Within PBE, V3PtSi4 (space group Pm) is found to have a calculated E_gap of 0.00 eV.
lanthanum lutetium aluminum oxide (LaLuAl2O6) (space group R32) was studied in HSE06, where its calculated E_gap equals 6.58 eV.
In experiments on Sr2MgWO6 (phase not stated) at ambient pressure, the optical gap is 3.6 eV (absorption onset, approximate). cubic double perovskite strontium magnesium tungstate (pressurized to 2 GPa) was studied in HSE06@PBE, where its calculated E_gap equals 4.68 eV.
Experimentally, CoCl2 (R-3m) has an optical gap of 3.35 eV (single crystal, charge-transfer absorption edge). CdCl2-type cobaltous chloride was studied in HSE06, where its calculated E_gap equals 4.17 eV.
Within PBE, intermetallic AgCu5Sn2 (space group Pm) (+2.4% [001] uniaxial strain) is found to have a calculated E_gap of 0.00 eV.
Measurements on Ga0.6In0.4As (alloy, F-43m) find a band gap of 0.9 eV (polycrystal, direct, n-type, extrapolated to 0 K, optical absorption). Within HSE06@PBE, indium gallium arsenide (In2Ga3As5) (space group C2) is found to have a calculated E_gap of 0.77 eV.
Experiment gives Pt3In (Pm-3m) a band gap of 0 eV (Cu3Au type, a metal, no gap). L12 Pt3In was studied in BLYP, where its calculated E_gap equals 0.00 eV.
Within PBE, AuBiSeTe (space group P3m1) (pressurized to 2 GPa) is found to have a calculated E_gap of 0.00 eV.
Within PBE, ZnScZr2 (space group Pmm2) (at 6 GPa) is found to have a calculated E_gap of 0.00 eV.
Within PBEsol, tungsten molybdenum silicide (WMoSi4) (space group P2) (+3% biaxial (001) strain at constant perpendicular cell length) is found to have a calculated E_gap of 0.00 eV.
Within LDA, scandium indium aluminum oxide (ScIn2AlO6) (space group R3) is found to have a calculated E_gap of 2.90 eV.
Within LDA, intermetallic BeAl (space group R-3m) is found to have a calculated E_gap of 0.00 eV.
In experiments on unstrained SrTe (Fm-3m), the smallest direct gap is 3.6 eV (optical spectroscopy). NaCl-type strontium monotelluride (-1.6% (001) biaxial strain) was studied in PBEsol+SOC, where its calculated E_gap equals 1.19 eV.
In experiments on unstrained Ga2Se3 (β, Cc), the band gap is 2.04 eV (77 K, indirect, electroabsorption). monoclinic gallium sesquiselenide (-0.75% (001) biaxial strain) was studied in HSE06@PBE, where its calculated E_gap equals 1.98 eV.
Al2GeSiO7 (space group Cm) was studied in r2SCAN, where its calculated E_gap equals 4.17 eV.
PtGeSb2Te5 (space group P3m1) (-0.75% biaxial strain in the (0001) plane) was studied in LDA, where its calculated E_gap equals 0.00 eV.
W3NbS4Te4 (space group Pm) (-1.2% (010) biaxial strain) was studied in r2SCAN+rVV10, where its calculated E_gap equals 0.00 eV.
Within PBE, titanium cobalt silicide (Ti2CoSi) (space group F-43m) (+2% biaxial (001) strain at constant perpendicular cell length) is found to have a calculated E_gap of 0.00 eV.
Within HSE06@PBE, chalcopyrite-type LiPN2 (-1.5% biaxial (001) strain at constant perpendicular cell length) is found to have a calculated E_gap of 5.07 eV.
Hf3TiO8 (space group P-4m2) was studied in vdW-DF-cx, where its calculated E_gap equals 2.45 eV.
Within PBEsol, tin germanide (SnGe) (space group P6_3mc) (pressurized to 4.5 GPa) is found to have a calculated E_gap of 0.00 eV.
Within LDA, La2RuSbO6 (space group Fm-3m) is found to have a calculated E_gap of 0.00 eV.
Within PBE0@PBE, a 2D slab of plumbous bromide is found to have a calculated E_gap of 4.33 eV.
Mg2SnGeO6 (space group R3) (pressurized to 8 GPa) was studied in PW91, where its calculated E_gap equals 3.57 eV.